HSE gives BaSF (space group #12) a calculated band gap of 3.66 eV. In experiments on it, the band gap is 2.7 eV (optical reflectance).
HSE predicts that the (100) surface of MgZn2S3 (space group Cmc21) (5.8 Å film) has a calculated band gap of 4.22 eV.
HSE predicts that SrMgZn₂Si₂(112̄0) (space group #164) (8.4 Å thick layer) (remark: doubtful) has a calculated band gap of 0.26 eV.
HSE gives the (10-10) surface of Sc3RhAl3Si2 (space group P-62m) (17.1 Å film) a calculated band gap of 0.00 eV.
r2SCAN+SOC gives W₂Ru₄IrPt (space group #38) a calculated band gap of 0.00 eV.
HISS predicts that ordered Mg₀.₅Hg₀.₅O (space group #15) has a calculated band gap of 3.97 eV.
r²SCAN gives Co₃RhCu₄Al₈ (space group #44) a calculated band gap of 0.00 eV.
r²SCAN gives Ta₂TiO₆(001) (space group #136) (13.3 Å thick layer) a calculated band gap of 0.00 eV.
HSE06+D3 predicts that an ultrathin sheet of PdSnSe₄ (space group #12) (1 monolayer) has a calculated band gap of 1.22 eV.
HSE predicts that V₂IrC(112̄0) (space group #194) (7.1 Å thick layer) has a calculated band gap of 0.00 eV.
HSEsol gives Pd₅Au₄Ag₂ (space group #2) a calculated band gap of 0.00 eV.
HSE predicts that a thin (001)-oriented layer of Y₅AuTe₄ (~9 Å thick, indexed on the ordered crystal's axes, outermost Y replaced by Gd) has a calculated band gap of 0.00 eV.
GGA-PBEsol gives a thin (100)-oriented layer of Ag₅Al₃ (~9 Å slab cut parallel to the {103} planes of the tetragonal parent structure) a calculated band gap of 0.00 eV.
HSE12s gives Ra₂GeO₄ (space group #139) a calculated band gap of 4.10 eV.
r²SCAN predicts that Si₄C₃Sn (space group #160) has a calculated band gap of 0.00 eV.
GGA-PBEsol predicts that RuCuGa₂ (space group #123) has a calculated band gap of 0.00 eV.
HSE03 gives a thin (001)-oriented layer of Ag₄Cu₅ (slab thickness ca. 12 Å, Miller indices {531} in the underlying cubic lattice, Rh substitution at the outermost Ag positions) a calculated band gap of 0.00 eV.
r²SCAN predicts that RhMoO5 (space group Pmma) has a calculated band gap of 0.00 eV.
HSE predicts that Ba₂YTaO₆ (space group #87) has a calculated band gap of 5.08 eV. Experiment gives Ba2YTaO6 (Fm-3m) a band gap of 4.6 eV (powder, diffuse reflectance).
HSE gives an ultrathin sheet of Co₂NiTe₆ (space group #162) (2 ML) a calculated band gap of 0.00 eV.
HSE12s gives ScHfN₂(112̄0) (space group #166) (9.5 Å thick layer) a calculated band gap of 0.00 eV.
HSE gives the (100) surface of SrNiGe2 (space group Cmmm) (8.3 Å film) a calculated band gap of 0.00 eV.
PBEsol+SOC gives HfFe₄Ge₆ (space group #121) a calculated band gap of 0.25 eV.
HSE06+D3(BJ) predicts that TiAsSe4 (space group P2/m) has a calculated band gap of 0.00 eV.
HSE12 gives the (100) surface of Sc2HfP2 (space group P4/mbm) (13.8 Å film) a calculated band gap of 0.00 eV.
HSE predicts that Ru₅AuGa₆(001) (space group #71) (19.1 Å thick layer) has a calculated band gap of 0.00 eV.
SOGGA predicts that a thin (110)-oriented layer of MnCoPtGa (approx. thickness 8 Å, Fe instead of the outermost Co) has a calculated band gap of 0.00 eV.
LDA predicts that CoPdAs₆(100) (space group #12) (8.4 Å thick layer) has a calculated band gap of 0.00 eV.
PBEsol+D3 predicts that Cd2HgS3 (space group Cmc21) has a calculated band gap of 0.69 eV.
r2SCAN+SOC predicts that La₅PtZn₄ (space group #123) has a calculated band gap of 0.00 eV.
N12 gives a thin (010)-oriented layer of YbF₃ (around 10 Å in thickness) (remark: 4f levels left out) a calculated band gap of 7.25 eV.
r²SCAN predicts that ordered Ba₀.₅Ca₀.₅AuAs(112̄0) (space group #164) (6.7 Å thick layer) has a calculated band gap of 0.00 eV.